DFT results

Pb2SnO4 in P42/mbc (-1.2% biaxial strain in the (100) plane) was studied in CHGNet 0.3.0 (machine-learned potential), where its volume equals 18.5 Å³ per atom.

When PbHfO3 (Pbam) is measured, the volume is 14.10 Å³/atom (100 K, diffraction). cubic PbHfO3 in Pm-3m was studied in PBE, where its volume equals 14.1 Å³ per atom.

Within PBEsol, CuPd₅P₂As₂ in Fmm2, #42 is found to have a volume of 17.4 Å³ per atom.

Experiment gives unstrained Ga2O3 (C2/m) a volume of 10.44 Å³/atom (273 K, diffraction). Within GFN1-xTB (tight binding), alpha-Ga2O3 in R-3c (+1% uniaxial strain along [0001]) is found to have a volume of 10.5 Å³ per atom.

When Mg3P2 (Pn-3m) is measured, the volume is 20.75 Å³/atom (diffraction). Within WC, Mg₃P₂ in P3̄m1, #164 is found to have a volume of 19.3 Å³ per atom.

GaAl₆As₅Sb₂ in R3m, #160 was studied in PBEsol, where its volume equals 24.6 Å³ per atom.

Within PET-OMat-S (machine-learned potential), YScGaN₃ in P3m1, #156 is found to have a volume of 12.0 Å³ per atom.

Within PBEsol, SrHfO₃ in P4/mbm, #127 is found to have a volume of 13.5 Å³ per atom.

Hf₂ZrTiO₈ in R3m, #160 was studied in PBE, where its volume equals 10.7 Å³ per atom.

BaTiO₂S in Pm, #6 was studied in PBE, where its volume equals 18.6 Å³ per atom.

Experimentally, TiO2 (P42/mnm) has a volume of 10.40 Å³/atom (diffraction). Within GFN1-xTB (tight binding), TiO₂ in P3₁21, #152 is found to have a volume of 17.0 Å³ per atom.

Experiment gives unstrained CaMgSi2O6 (C2/c) a volume of 10.93 Å³/atom (10 K, diffraction). clinopyroxene CaMgSi₂O₆ (-1% (001) biaxial strain) was studied in rigid-ion Morse (force field), where its volume equals 11.1 Å³ per atom.

Within PBE+D3(BJ), VSnS₄ in P2/m, #10 (+3% (100) biaxial strain) is found to have a volume of 20.1 Å³ per atom.

Experimentally, CdS (P63mc) has a volume of 25.12 Å³/atom (diffraction). Within SCAN, greenockite (CdS) is found to have a volume of 25.2 Å³ per atom.

LiCo₃O₄ in Cmmm, #65 (under an applied pressure of 20 GPa) was studied in LDA (remark: doubtful), where its volume equals 7.2 Å³ per atom.

Within PBE+D3(BJ), ordered WSe₀.₂₅S₁.₇₅ in Cm, #8 (-1% (100) biaxial strain) is found to have a volume of 17.4 Å³ per atom.